Compound	Space group	System	expt.	Method	Remark	Result
Y2BiSbO8	Cmmm	-	-	r2SCAN	-	bulk modulus 161 GPa
NiInSn	Ima2, no. 46	-	-	PBEsol	-	volume 18 Å³/atom
In5As3SO2	Pmm2	+1.6% uniaxial strain along [100], other dimensions held	-	PBEsol	without LO-TO splitting	top optical phonon 495 cm-1
SO2	Aea2, no. 41	1 GPa	-	BEEF-vdW	-	lowest optical phonon at the zone centre (negative if imaginary) 62.92 cm⁻¹
Ti2Ru3PtAl2	P4/mmm, no. 123	-	-	optB88-vdW	-	density of states within about 0.2 eV of the Fermi level 0.279 states/eV per atom
LaRhH6	R-3m, no. 166	-	-	SevenNet-0 (machine-learned potential)	-	lowest optical phonon at the zone centre (negative if imaginary) 11.04 cm⁻¹
KHF2	R-3m, no. 166	-	KHF2 (I4/mcm): refractive index = 1.354 (single crystal, at 589 nm, in the basal plane)	r2SCAN	-	lowest optical phonon at the zone centre (negative if imaginary) 135.3 cm⁻¹; mean electronic relative permittivity 1.669; long-wavelength refractive index (mean over directions) 1.292; birefringence (extraordinary less ordinary index) 0.044
Ti2Sn2Te3SSe4	P1, no. 1	under +1.2% shear between [010] and [001]	-	SevenNet-l3i5 (machine-learned potential)	-	lowest optical phonon at the zone centre (negative if imaginary) 18.22 cm⁻¹
AgAlS2	P3m1, no. 156	under +1.12% shear between [0001] and [11-20]	-	vdW-DF3-opt2	-	energy relative to the unstrained cell 0.056 meV/atom; shear stress 0.195 GPa
rhombohedral BaTiO3	R3m, no. 160	15 GPa	BaTiO3 (R3m) at ambient pressure: volume = 12.83 Å³/atom (diffraction)	AM05	-	volume 12 Å³/atom
Sc3ZrAs2	P-4m2, no. 115	-	-	HSEsol+SOC	-	calculated band gap 0.0 eV
Mg4HfSiO8	F-43m	-	-	PBEsol	-	bulk modulus 156 GPa
CuV2O6	P-1	-	-	optB86b-vdW	doubtful: it includes the strain energy of another functional's geometry	energy of formation -2.1 eV/atom
Ni5AuSn6	R-3, no. 148	(0001) biaxial strain, ε = -2.25%	-	PBEsol	-	volume 17 Å³/atom
SnGe	R-3m, no. 166	0.5 GPa	-	HSE06	-	density of states within about 0.2 eV of the Fermi level 0.104 states/eV per atom
MgPb2Sn2S5	R3m	-	-	PET-OMat-S (machine-learned potential)	-	elastic constant C44 40.93 GPa; Poisson's ratio (Hill average) 0.291; longitudinal speed of sound in a polycrystal 3.999 km/s; transverse speed of sound in a polycrystal 2.173 km/s; elastic Debye temperature 249.1 K